When Gd1 Ge1 Zn1 (P63/mmc, #194) is calculated with DFT-r2SCAN, the bulk modulus is 83 GPa. When As2 O10 Zn5 (P-1, #2) is calculated with r²SCAN+U+rVV10, the shear modulus is 38.4 GPa and the Young's modulus is 105 GPa. We ran DFT-r2SCAN on Al12 Fe1 (Im-3, #204) and found that its shear modulus is 69 GPa and its Young's modulus is 164 GPa. We ran PBEsol+DMFT at 600 K with a fixed double counting, paramagnetic on C1 Si1 Ti3 (Cmcm, #63) and found that its paramagnet's gap by DMFT is 0.0 eV, its mass enhancement by DMFT is 1.16, its electronic heat capacity coefficient γ by DMFT, per formula unit is 9.1 mJ/(mol K²), its largest instantaneous local moment along one axis by DMFT is 1.60 μB and its paramagnet's largest lasting local moment along one axis by DMFT is 0.11 μB. When a (10-14)-oriented surface of C1 Ho2 Te1 (R-3m, #166) is calculated with r²SCAN+rVV10, the surface energy is 0.82 J/m2. When AlTi2O5 (Cmcm) is calculated with r²SCAN+U (remark: the magnetic order is undecided), the largest atomic moment is 0.34 μB, the magnetisation is 0.13 T and the lead of parallel spins over the best other order is 1 meV per magnetic atom. We ran DFT-r2SCAN on C1 Cu1 N1 S1 (P63mc, #186) and found that its net magnetic moment is 0.00 μB/atom. We ran r²SCAN+U on Co1 F6 Pt1 (R-3, #148) and found that its bulk modulus is 42 GPa. When eta-W3Co3N is calculated with DFT-r2SCAN, the largest atomic moment is 1.81 μB, the magnetisation is 0.76 T, the size of the spin polarisation at Fermi level is 9 % and the lead of parallel spins over the best other order is 67 meV per magnetic atom. We ran r²SCAN+rVV10 on Mn1 Se6 Ti3 (R-3, #148) and found that its largest atomic moment is 4.12 μB, its magnetisation is 0.17 T and its lead of parallel spins over the best other order is 8 meV per magnetic atom. We ran G₀W₀@HSE06 on Rb2Pb2S3 (I213) and found that its least direct gap by G0W0 from HSE06 is 2.94 eV and its excess of the least direct gap over the band gap by G0W0 from HSE06 is 0.11 eV. When Cu1 Ga1 Zr1 (P63/mmc, #194) is calculated with DFT-r2SCAN, the tensile strain at the peak stress is 16 % and the ideal tensile strength along c is 12.0 GPa. In the lab, O4 Si1 Th1 (I41/amd) shows a volume of 13.39 Å³/atom (diffraction). When O4 Si1 Th1 (I41/amd, #141) is calculated with DFT-HSE06, the volume is 13.4 Å³/atom. We ran DFT-r2SCAN on Ge3 Si1 Ti4 (P21/m, #11) and found that its shear modulus is 85 GPa and its Young's modulus is 211 GPa. When Ba5 O11 Ru2 (C2/c, #15) is calculated with DFT-r2SCAN, the volume is 15.5 Å³/atom. When a (110)-oriented surface of As1 Ca2 (I4/mmm, #139) is calculated with DFT-r2SCAN, the ionization energy is 2.06 eV.